| formula | symmetry | case | theory | remark | calculated E_g (direct) [eV] | experiment |
|---|---|---|---|---|---|---|
| BC2N | #17 | -0.8% (010) biaxial strain | PBE0 | - | 4.118 | - |
| Cs3RbCl4 | #65 | -1% axial strain in the [010] direction | DFT (LDA) | - | 4.606 | - |
| SnGeSe2 | - | sheet, under an in-plane biaxial strain of +3% | DFT-HSE06 | - | 1.842 | - |
| gallium(III) nitride (GaN) | #194 | - | HSE06@PBE | - | 2.822 | GaN (2H, P63mc): band gap = 3.39 eV (direct) |
| KBiHf2O6 | #121 | - | r2SCAN+rVV10 | - | 2.894 | - |
| GeSi3 | #10 | -1% axial strain in the [100] direction | GFN1-xTB (tight binding) | doubtful: the gap is so narrow that the bands may be crossed or inverted | 0.426 | - |
| PbSnSTe | #160 | +1.2% (0001) biaxial strain | HSE06@PBE | - | 0.224 | - |
| SnSi5C6 | P3m1 | -2.4% biaxial strain in the (10-10) plane | DFT-PBEsol | - | 2.289 | - |
| W3MoO12 | I4mm | at 6 GPa | DFT-PBEsol | - | 0.365 | - |
| Ga3AlN4 | #8 | Cm-type order, 42% pairs of dissimilar atoms | revPBE+D3(BJ) | - | 2.180 | Ga3AlN4 (alloy, P63mc): band gap = 3.95 eV (film, 106 nm, 300 K, spectroscopic ellipsometry) |
| HgZnS2 | #156 | -1.5% axial strain in the [11-20] direction | HSE06@PBE | - | 1.411 | - |
| FeSi-type RuSi | P213 | - | GW (G0W0 from PBEsol) | doubtful: the step to a band edge, which was taken from another method's bands, may not hold here | 0.549 | band gap = 0.26 eV (electrical transport) |
| ScGa3O6 | #8 | +2% (001) biaxial strain | DFT-r2SCAN | - | 3.309 | - |
| Ga3Al3P2As4 | #156 | shear strain of +1.12% between the [1-100] and [0001] directions | GLLB-SC | - | 1.803 | - |
| Al3NPAs | #156 | -1.2% axial strain in the [0001] direction | DFT-HSE06 | - | 0.166 | - |
| MgGe2O3 | #99 | - | HSE06@PBE | - | 2.349 | - |
| Cd2SSe | #156 | - | WC | - | 0.538 | - |
| MgZnO2 | #160 | +2% biaxial strain in (10-10), no Poisson relaxation | PBE0@PBE | - | 3.898 | MgZnO2 (alloy, P63mc): band gap = 4.5 eV (film) |
| Hf3GeO8 | Cmmm | at 9 GPa | HSE06@PBE | - | 2.992 | - |
| CdZnSeTe | P3m1 | +1% biaxial strain in the (0001) plane, other dimensions held | DFT-HSE06 | - | 0.476 | - |
| HfTi3O8 | #12 | +3.6% biaxial strain in (001), no Poisson relaxation | DFT-HSE06 | - | 3.178 | - |
| strontium germanate (SrGeO3) | #155 | under 15 GPa pressure | DFT (LDA) | - | 1.907 | SrGeO3 (cubic perovskite, Pm-3m) at ambient pressure: smallest direct gap = 3.5 eV |
| In5GaSe6 | - | sheet, under an in-plane biaxial strain of -0.75% | GLLB-SC | - | 2.850 | - |
| TiSi3O8 | #65 | - | B3LYP | - | 3.856 | - |
| tetragonal lead titanium oxide | - | - | PBEsol0 | - | 4.532 | - |
| tetragonal barium titanium oxide | - | -0.5% axial strain in the [100] direction | DFT-PBE | - | 2.402 | unstrained BaTiO3 (tetragonal, P4mm): smallest direct gap = 3.05 eV (single crystal, 298 K, from k^2 extrapolation, optical absorption edge) |
| BiSbTe3 | #11 | - | DFT (LDA) | doubtful: the gap is so narrow that the bands may be crossed or inverted | 0.070 | - |
| La2ScYO6 | P4/mmm | - | DFT-PBE | - | 1.841 | - |
| RbNaSe | #63 | - | HSE06@PBE | - | 2.015 | - |
| InGaP2 | #156 | -2.4% (0001) biaxial strain | DFT-PBEsol | - | 0.723 | unstrained Ga0.5In0.5P (alloy, F-43m): band gap = 1.9 eV (298 K, direct, random alloy (disordered Ga/In)) |
| Au2InGaO4 | C2/m | -1% uniaxial strain along [001] | LAK | - | 0.629 | - |
| LaGeNO2 | I212121 | - | DFT-HSE06 | - | 1.116 | - |